Computed values

Crystal  Space group  Case  Method  Remark  Result  experiment
Nb2Ga  I4/mmm  -  DFT (r2SCAN)  -  density of states within about 0.2 eV of the Fermi energy 0.932 states/eV per atom; ⟨v<sub>F</sub>⟩ 2.858 10⁵ m/s  -
B19 IrMo  Pmma, orthorhombic  -  DFT (LDA)  -  density of states within about 0.2 eV of the Fermi energy 0.663 states/eV per atom; ⟨v<sub>F</sub>⟩ 5.833 10⁵ m/s  -
Si<sub>2</sub>Ge<sub>3</sub>C  Imm2, orthorhombic  +2.25% [010]/[100] shear strain  PBEsol+SOC  -  density of states within about 0.2 eV of the Fermi energy 0.044 states/eV per atom  -
IrW<sub>2</sub>Ti  P4<sub>2</sub>/mmc, tetragonal  -  DFT (r2SCAN)  -  density of states within about 0.2 eV of the Fermi energy 0.871 states/eV per atom  -
GaTlS<sub>2</sub>  I4/mcm, tetragonal  -  mBEEF  -  density of states within about 0.2 eV of the Fermi energy 0.100 states/eV per atom  -
AlB2-type NbB<sub>2</sub>  -  +2.4% [11-20]/[0001] shear strain  r2SCAN+D3(BJ)+SOC  -  density of states within about 0.2 eV of the Fermi energy 0.322 states/eV per atom; ⟨v<sub>F</sub>⟩ 8.636 10⁵ m/s; total energy per atom referenced to zero strain 4.052 meV per atom; shear stress 5.824 GPa  -
Ti<sub>3</sub>AsN  P6<sub>3</sub>/mmc, hexagonal  -  DFT (r2SCAN)  -  density of states within about 0.2 eV of the Fermi energy 1.059 states/eV per atom  -
Ni<sub>2</sub>CoGe<sub>3</sub>  P4/mmm, tetragonal  -  DFT (r2SCAN)  -  density of states within about 0.2 eV of the Fermi energy 0.365 states/eV per atom; spin polarization near E<sub>F</sub> 9.36 %; largest atomic spin magnetic moment 1.069 μB  -
CdY2ScN  P4/mmm  -  DFT (LDA)  -  density of states within about 0.2 eV of the Fermi energy 0.776 states/eV per atom  -
PtTiSe<sub>3</sub>Te  P3m1, trigonal  -  DFT (LDA)  -  density of states within about 0.2 eV of the Fermi energy 0.435 states/eV per atom  -
CuTa  Pmmn, orthorhombic  -  hybrid DFT (HSE06)  -  density of states within about 0.2 eV of the Fermi energy 0.353 states/eV per atom; ⟨v<sub>F</sub>⟩ 5.579 10⁵ m/s  -
BiAg<sub>3</sub>Se<sub>4</sub>  I-42m, tetragonal  -  hybrid DFT (HSE06)  -  density of states within about 0.2 eV of the Fermi energy 0.055 states/eV per atom  -
D022 Mn<sub>3</sub>Ge  -  -  N12  not the ground state  density of states within about 0.2 eV of the Fermi energy 0.770 states/eV per atom; ⟨v<sub>F</sub>⟩ 2.607 10⁵ m/s; spin polarization near E<sub>F</sub> -13.59 %; largest atomic spin magnetic moment 1.727 μB  ordered moment 1.7 μB (D0_22, for Mn, 298 K, composition Mn3.4Ge, site II, alternative solution)
Al<sub>3</sub>GaN<sub>2</sub>Sb<sub>2</sub>  Cmm2, orthorhombic  -  hybrid DFT (HSE06)  -  density of states within about 0.2 eV of the Fermi energy 0.174 states/eV per atom  -
PtIrGe  F-43m, cubic  -  SCAN  -  density of states within about 0.2 eV of the Fermi energy 0.276 states/eV per atom; ⟨v<sub>F</sub>⟩ 11.29 10⁵ m/s  -
GeSiC  P3m1, trigonal  pressurized to 3 GPa  HSE12s+SOC  -  density of states within about 0.2 eV of the Fermi energy 0.152 states/eV per atom  -
Nb4W2Mo3  P-3m1  -  mBEEF  -  density of states within about 0.2 eV of the Fermi energy 0.515 states/eV per atom  -
Cu<sub>4</sub>BaAs<sub>2</sub>  Cmmm, orthorhombic  under biaxial strain of +2.4% in the (100) plane, other dimensions fixed  hybrid DFT (HSE06)  -  density of states within about 0.2 eV of the Fermi energy 0.266 states/eV per atom; average in-plane normal stress (+ tensile, − compressive) 3.198 GPa  -
Co<sub>2</sub>Ru<sub>2</sub>YLaB<sub>4</sub>  C222, orthorhombic  uniaxial strain ε = +0.75% along [100]  DFT (r2SCAN)  -  density of states within about 0.2 eV of the Fermi energy 0.242 states/eV per atom; total energy per atom referenced to zero strain 0.711 meV per atom; σ (uniaxial, tension positive) 2.263 GPa  -
GaInTiY  F-43m, cubic  lattice fixed to that of YScInGa  DFT-PBEsol  -  density of states within about 0.2 eV of the Fermi energy 1.165 states/eV per atom; ⟨v<sub>F</sub>⟩ 2.469 10⁵ m/s; spin polarization near E<sub>F</sub> 49.82 %; largest atomic spin magnetic moment 0.959 μB  -
BaYTe2  No. 166  -  HISS+SOC  -  density of states within about 0.2 eV of the Fermi energy 0.407 states/eV per atom; ⟨v<sub>F</sub>⟩ 6.268 10⁵ m/s  -
CaZr2Ag2  I4/mmm  -  HISS  -  density of states within about 0.2 eV of the Fermi energy 1.004 states/eV per atom  -
TiIr3  Pm-3m  on the lattice of TiNi3  DFT (r2SCAN)  -  density of states within about 0.2 eV of the Fermi energy 0.449 states/eV per atom; ⟨v<sub>F</sub>⟩ 6.844 10⁵ m/s; intraband plasma frequency ω<sub>p</sub> (isotropic average) 7.712 eV; direction-averaged ρλ 6.522 10⁻¹⁶ Ω m²  -
W<sub>4</sub>Ta  R-3m, rhombohedral  biaxial ε<sub>∥</sub> = +2%, (11-20) plane  HISS  -  density of states within about 0.2 eV of the Fermi energy 0.289 states/eV per atom; total energy per atom referenced to zero strain 19.45 meV per atom; average in-plane normal stress (+ tensile, − compressive) 8.949 GPa  -
In<sub>2</sub>Pd  I4/mcm, tetragonal  under biaxial strain of +1.6% in the (100) plane, other dimensions fixed  hybrid DFT (HSE06)  doubtful  density of states within about 0.2 eV of the Fermi energy 0.328 states/eV per atom  -
Rh<sub>5</sub>Ta<sub>3</sub>  Cmmm, orthorhombic  biaxial ε<sub>∥</sub> = -0.8%, (001) plane  BEEF-vdW  -  density of states within about 0.2 eV of the Fermi energy 0.864 states/eV per atom; total energy per atom referenced to zero strain 1.655 meV per atom; average in-plane normal stress (+ tensile, − compressive) -2.030 GPa  -
ZnAgAu<sub>2</sub>  C2/m, monoclinic  -  BEEF-vdW  -  density of states within about 0.2 eV of the Fermi energy 0.312 states/eV per atom; ⟨v<sub>F</sub>⟩ 11.17 10⁵ m/s; intraband plasma frequency ω<sub>p</sub> (isotropic average) 8.162 eV; direction-averaged ρλ 9.156 10⁻¹⁶ Ω m²  -
rutile VO<sub>2</sub>  P4<sub>2</sub>/mnm, tetragonal  pressurized to 2.5 GPa  DFT (LDA)  -  density of states within about 0.2 eV of the Fermi energy 0.772 states/eV per atom; largest atomic spin magnetic moment 0.000 μB  -
rocksalt ZrN  -  uniaxial strain ε = +2.4% along [001]  r2SCAN-L  -  density of states within about 0.2 eV of the Fermi energy 0.351 states/eV per atom; ⟨v<sub>F</sub>⟩ 9.576 10⁵ m/s; intraband plasma frequency ω<sub>p</sub> (isotropic average) 8.553 eV; intraband plasma frequency ω<sub>p</sub> (E ∥ ab) 8.652 eV; c-axis unscreened plasma energy 8.352 eV; direction-averaged ρλ 6.769 10⁻¹⁶ Ω m²  ZrN (Fm-3m): plasma energy 7.35 eV (film, 295 K, Drude-Lorentz fit to published optical spectra), plasma energy 8.07 eV (film, 295 K, Drude-Lorentz fit to published optical spectra)
Pb<sub>2</sub>Cr  I4/mmm, tetragonal  -  DFT (r2SCAN)  not the ground state  density of states within about 0.2 eV of the Fermi energy 0.581 states/eV per atom; ⟨v<sub>F</sub>⟩ 7.167 10⁵ m/s; spin polarization near E<sub>F</sub> 32.34 %; largest atomic spin magnetic moment 4.134 μB  -
InCu<sub>2</sub>  P4/nmm, tetragonal  -  hybrid DFT (HSE06)  -  density of states within about 0.2 eV of the Fermi energy 0.284 states/eV per atom  -
AgRh<sub>2</sub>Y<sub>3</sub>  P4/mmm, tetragonal  -  hybrid DFT (HSE06)  -  density of states within about 0.2 eV of the Fermi energy 0.380 states/eV per atom  -